In5P3As2 (space group #44) by DFT (LDA) -> atomic volume 26.0 Å³/atom
Ag2TeI4 (space group I4/m), +1.6% biaxial strain in the (100) plane by r2SCAN+D3(BJ)-ATM -> atomic volume 36.6 Å³/atom
cadmium tin selenide (CdSn3Se4) (space group #123) by DFT-r2SCAN -> atomic volume 26.2 Å³/atom
Mg2Sb2S4BrCl (space group Cm) by MACE-MPA-0 (machine-learned potential) -> atomic volume 23.8 Å³/atom
ZnPbTe2 (space group P-4m2) by TPSS -> atomic volume 37.5 Å³/atom
titanium zirconium carbide (Ti3ZrC4) (space group #187) by DFT-PBEsol -> atomic volume 10.6 Å³/atom
CsBa2O6I (space group R3) by SevenNet-0 (machine-learned potential) -> atomic volume 21.2 Å³/atom
barium titanium phosphide (BaTi2P2) (space group #139) by AM05 -> atomic volume 21.3 Å³/atom
indium gold phosphide (In2Au3P5) (space group #160) by MACE-MPA-0 (machine-learned potential) -> atomic volume 23.4 Å³/atom
spinel CdIn2O4, -1.2% biaxial strain in the (111) plane by DFT-HSE06 -> atomic volume 13.7 Å³/atom [measured: unstrained CdIn2O4 (Fd-3m): volume = 13.75 Å³/atom (diffraction)]
Ga4Te5Se (space group #1) by DFT-HSE06 -> atomic volume 31.3 Å³/atom
ε-InSe (space group #187), +1% uniaxial strain along [11-20] by r2SCAN+rVV10 -> atomic volume 29.6 Å³/atom